With r2SCAN+rVV10, we obtain for CsNaLi6Si8O20 in C2/m, no. 12 an average volume per atom of 13.0 Å3/atom. When KF·4H2O (P21/c) is measured, the volume is 10.71 Å³/atom (diffraction). Calculations on KF·4H2O in P21/c, no. 14 with r2SCAN+rVV10 yield an average volume per atom of 10.2 Å3/atom. With r2SCAN, we obtain for the bismuth thorium tantalum oxide BiTh2TaO8 in I-42m, no. 121 an average volume per atom of 14.3 Å3/atom. In the lab, La2Si2O7 (P-1) shows a volume of 13.17 Å³/atom (diffraction). Calculations on H-type La2Si2O7 with r2SCAN yield an average volume per atom of 13.2 Å3/atom. With r2SCAN+U, we obtain for the magnesium nickel oxide MgNiO2 in R-3m, no. 166 an average volume per atom of 9.2 Å3/atom. With LDA, we obtain for Ta3V2Si3B in P63/mcm, no. 193 an average volume per atom of 13.0 Å3/atom. Calculations on the cesium sodium lanthanum hydride Cs2NaLaH6 in Fm-3m, no. 225 with HSE06 yield an average volume per atom of 21.8 Å3/atom. With r2SCANh, we obtain for TlGa26As27 in F-43m an average volume per atom of 22.8 Å3/atom. Calculations on MgBeSi2As4 in I-4 with HSE06 yield an average volume per atom of 21.1 Å3/atom. Calculations on WSi2P4 in R3m, no. 160 with r2SCAN yield an average volume per atom of 19.1 Å3/atom. With r2SCANh, we obtain for the barium lead hafnium sulfide BaPb2Hf2S7 in Cmc21, no. 36 an average volume per atom of 25.5 Å3/atom. With r2SCAN, we obtain for Li2Pt3Cu2 intermetallic in Ibam, no. 72 an average volume per atom of 14.0 Å3/atom. Calculations on Mg2AuO2Cl in R-3m, no. 166 with r2SCAN yield an average volume per atom of 14.5 Å3/atom. When SrCaSn (Pnma) is measured, the volume is 35.12 Å³/atom (diffraction). Calculations on SrCaSn intermetallic in Pnma, no. 62 with r2SCAN+rVV10 yield an average volume per atom of 34.5 Å3/atom. With r2SCAN, we obtain for CsSiAsTe in C2/c, no. 15 an average volume per atom of 35.2 Å3/atom. Calculations on IrAsS in Pca21, no. 29 with r2SCAN yield an average volume per atom of 16.4 Å3/atom. With r2SCAN, we obtain for GeSiH2Cl2 in Pmmn, no. 59 an average volume per atom of 24.1 Å3/atom. With r2SCAN, we obtain for Ge2MoO7 in Cm, no. 8 an average volume per atom of 16.5 Å3/atom. With r2SCAN+rVV10, we obtain for ZnNiP2S6 in C2, no. 5 an average volume per atom of 19.2 Å3/atom. With r2SCAN+rVV10, we obtain for Li3As4O12 in P-1 an average volume per atom of 9.6 Å3/atom. Calculations on MgSi2O5 in Pbam, no. 55 with r2SCAN yield an average volume per atom of 11.1 Å3/atom. With r2SCAN, we obtain for the lithium rhodium oxide LiRh7O12 in R3, no. 146 an average volume per atom of 10.4 Å3/atom. Calculations on WMoTeSe3 in Pmn21, no. 31 with HSE06 yield an average volume per atom of 24.1 Å3/atom. Calculations on KHf3N4 in R-3m with r2SCAN+rVV10 yield an average volume per atom of 13.1 Å3/atom.